First-principles data

## HfSn3S2Se6 in P3m1, biaxially strained by -0.8% in the (0001) plane
PBE+D3(BJ) results
ε_⊥ (normal to the (0001) plane): 0.614 %

## Mg4CdO5 in Immm, at 8 GPa
PBEsol results
first-shell Mg bond distance (max.): 2.176 Å
volumetric change: -4.554 %

## InYO3 in P3m1
PBEsol results
remark: doubtful
directionally averaged hole effective mass (harmonic mean): 0.965 mₑ

## TiBiFe2O6 in R3
PBE+U results
net magnetization: 0.1 μB per atom

## Ag2ZnSnS4 in I-42m
PBE0@PBE results
theoretical bandgap: 2.0 eV

## cubic BaSnO3 in Pm-3m, +0.5% uniaxial strain along [111]
PBE+SOC results
theoretical direct band gap: 1.264 eV
lab value: unstrained BaSnO3 (cubic perovskite, Pm-3m): smallest direct gap = 3.1 eV (single crystal, optical transmission)

## TlInNP in R3m
PET-MAD-S 1.6 (machine-learned potential) results
heat of formation: 0.3 eV atom⁻¹

## MoReSe3Te in P3m1
LDA (VWN) results
net magnetization: 0.0 μB per atom

## Zr3Ge3N8 in R3, +2.4% equibiaxial strain in (0001), other strain components zero
PBEsol results
theoretical direct band gap: 1.026 eV

## MgZrO3 in Amm2
LDA results
cell length a: 3.850 Å
b-axis length: 5.615 Å
c-axis length: 6.348 Å
ρ: 3.958 g cm⁻³
mean distance to the closest neighbouring atom: 1.942 Å

## K4SnS4 in P-43m
GW (G₀W₀@PBE) results
theoretical direct band gap: 3.498 eV

## YMoSe3 in P3m1, biaxially strained by +3.6% in the (0001) plane
r²SCAN results
theoretical bandgap: 0.0 eV

## HfZrO4 in Pmmn, biaxially strained by +1.5% in the (001) plane
GW (G₀W₀@PBEsol) results
theoretical bandgap: 5.6 eV

## Ac2ZnSn in Fm-3m
r²SCAN results
C44: 25.61 GPa
Voigt-Reuss-Hill Poisson ratio ν_VRH: 0.328
longitudinal acoustic velocity (polycrystalline average): 2.949 km/s
polycrystalline transverse sound velocity: 1.491 km/s
elastic-constant Debye temperature T_D: 156.1 K

## Pb2CuO2Br in R-3m
PBE+U results
lowest zone-centre optic mode frequency (negative when imaginary): 28.94 cm^-1

## chalcopyrite CuGaS2, initial structure: I-42d
r²SCAN results
atomic volume: 19 Å³/atom
lab value: volume = 18.75 Å³/atom (diffraction)